Computed values

We ran DFT (r2SCAN) on CaCs2BrClI2 [No. 71] and found that its calculated E_gap is 4.9 eV.
When Zr3Ti3Ge2As [P-62m] (+2% biaxial strain in the (0001) plane, other dimensions held) is calculated with hybrid DFT (HSE06), the calculated E_gap is 0.0 eV.
We ran vdW-DF-cx on AlZr2Sc [No. 123] (remark: doubtful) and found that its mean magnitude of the group velocity on the Fermi surface is 2.296 10⁵ m/s.
When Ca4N2ClI [P-6m2] (-2% uniaxial strain along [11-20]) is calculated with hybrid DFT (HSE06), the calculated direct band gap is 3.417 eV, the ΔE vs. the undeformed cell is 3.076 meV atom⁻¹ and the uniaxial stress (+ tensile, − compressive) is -2.394 GPa.
When Al7AuSr2 [No. 115] is calculated with DFT (r2SCAN), the average DOS within approximately ±0.2 eV of the Fermi level is 0.219 states/eV per atom.
When GeSi3 [No. 59] ((001) biaxial strain, ε = +3%) is calculated with DFT (r2SCAN), the volume per atom is 21 Å3/atom.
We ran hybrid DFT (HSE06) on Au3Zr2Al [No. 123] and found that its formation energy is -0.5 eV per atom.
When Al4PAs3 [No. 38] is calculated with DFT (r2SCAN), the reciprocal of the direction-averaged inverse hole effective mass is 0.286 m_0.
When MgO2 [Pa-3] (-1.5% biaxial strain in the (001) plane) is calculated with DFT (r2SCAN) (remark: without LO-TO splitting), the top zone-centre optical mode is 921 cm⁻¹.
We ran PET-OMat-S (machine-learned potential) on InAlPSb [P3m1] and found that its G_VRH is 27.32 GPa, its aggregate Young's modulus Y (VRH) is 69.72 GPa, its c11 is 90.78 GPa, its c12 is 36.53 GPa, its c13 is 25.25 GPa and its c33 is 111.9 GPa.
We ran DFT (LDA) on PbCdCu2STe3 [No. 8] and found that its volume per atom is 27 Å3/atom.
We ran DFT-PBEsol on GaRu8 [No. 139] and found that its volume per atom is 14 Å3/atom.
We ran PBE0 on Fr2PI3Br2 [Cm] and found that its volume per atom is 48 Å3/atom.
We ran AM05 on In2Ru3W [No. 123] and found that its volume per atom is 16 Å3/atom.
When ZnY2GeO6 [No. 146] is calculated with HISS+SOC, the average electron effective mass is 0.47 m_0.
When AlGa2ScN4 [No. 38] is calculated with mBEEF, the volume per atom is 12 Å3/atom.
When KSrRhF6 [P312] is calculated with hybrid DFT (HSE06), the calculated direct band gap is 4.544 eV.
When Ga3AlCO4 [No. 9] is calculated with DFT (LDA), the volume per atom is 13 Å3/atom.
We ran hybrid DFT (HSE06) on YAcNa2Te4 [No. 10] and found that its reciprocal of the direction-averaged inverse hole effective mass is 0.467 m_0.
When IrCdRbBrCl5 [No. 1] is calculated with HISS, the bulk modulus is 18 GPa.
We ran DFT (r2SCAN) on TaHf3N3 [No. 160] and found that its formation energy is -1.4 eV per atom.
We ran DFT (LDA) on AlOCl [No. 59] and found that its volume per atom is 14 Å3/atom. When AlOCl (Pmmn) is measured, the volume is 16.71 Å³/atom (diffraction).
When NbZr4Zn3 [P4/mmm] is calculated with hybrid DFT (HSE06), the calculated E_gap is 0.0 eV.
When AgCaAs [No. 216] is calculated with DFT (r2SCAN) (remark: without LO-TO splitting), the top zone-centre optical mode is 194 cm⁻¹.